α-PtO2 (P-3m1): theory against experiment

Lattice constant a: calculated: rev-vdW-DF2 3.151 Å; r2SCAN+D3(BJ) 3.131 Å; r2SCAN+rVV10 3.134 Å; HSE06+D3 3.099 Å; PBE+D3(BJ) 3.146 Å | lab: 3.1 Å (powder); 3.08 Å (hexagonal)
Density: calculated: optB86b-vdW 10.71 g/cm³; rev-vdW-DF2 10.67 g/cm³; DFT-r2SCAN 10.46 g/cm³; PBE+D3(BJ) 10.61 g/cm³; r2SCAN+D4 10.84 g/cm³; r2SCAN+D3(BJ) 10.93 g/cm³; HSE06+D3 10.72 g/cm³; r2SCAN+rVV10 11.1 g/cm³; vdW-DF3-opt2 10.78 g/cm³; r2SCAN+U 10.46 g/cm³ | lab: 10.2 g/cm³
Lattice constant c: calculated: r2SCAN+D3(BJ) 4.063 Å; rev-vdW-DF2 4.079 Å; HSE06+D3 4.231 Å; PBE+D3(BJ) 4.145 Å; r2SCAN+rVV10 4.014 Å | lab: 4.16 Å (powder); 4.14 Å; 4.19 Å (hexagonal)